Computed values

| Formula | Symmetry | Case | experimental value | Method | Remark | Work function Φ [eV] |
|---|---|---|---|---|---|---|
| HfPtSe2Te2 | - | 2D form | - | PBEsol | doubtful | 4.36 |
| tetragonal NbRuAl2(100) surface | I-4m2, #119 | 7.9 Å film | - | PBEsol | - | 4.42 |
| rhombohedral RhCo(10-11) surface | R-3m, #166 | 6.7 Å film | - | r2SCAN | doubtful | 4.70 |
| orthorhombic Ni2AlAs(010) surface | Pmc2_1, #26 | 11.4 Å film | - | optB88-vdW | - | 4.78 |
| rhombohedral TaS2 | R-3m, #166 | 2D form, 4 layers | TaS2 (P63/mmc): work function = 5.6 eV | optB88-vdW | - | 5.22 |
| cubic NaIn(001) surface | Fd-3m, #227 | 7.4 Å film | - | LDA | - | 3.26 |
| L10 TiGa(110) surface | - | 15.7 Å film | - | revPBE | - | 3.66 |
| rhombohedral ordered TiPtGe0.5Si0.5(11-20) surface | R3m, #160 | 6.2 Å film | - | LDA | - | 4.25 |
| orthorhombic FeNiB2(010) surface | Pmc2_1, #26 | 7.8 Å film | - | LDA | doubtful | 5.47 |
| tetragonal LaCo2Ge2(101) surface | I4/mmm, #139 | 3.8 Å film | - | r2SCAN | - | 4.32 |
| tetragonal V2CB(110) surface | P4/mmm, #123 | 8.4 Å film | - | PBE | - | 4.55 |
| L11 NiCu(10-10) surface | - | 5.8 Å film | - | PBE | - | 4.71 |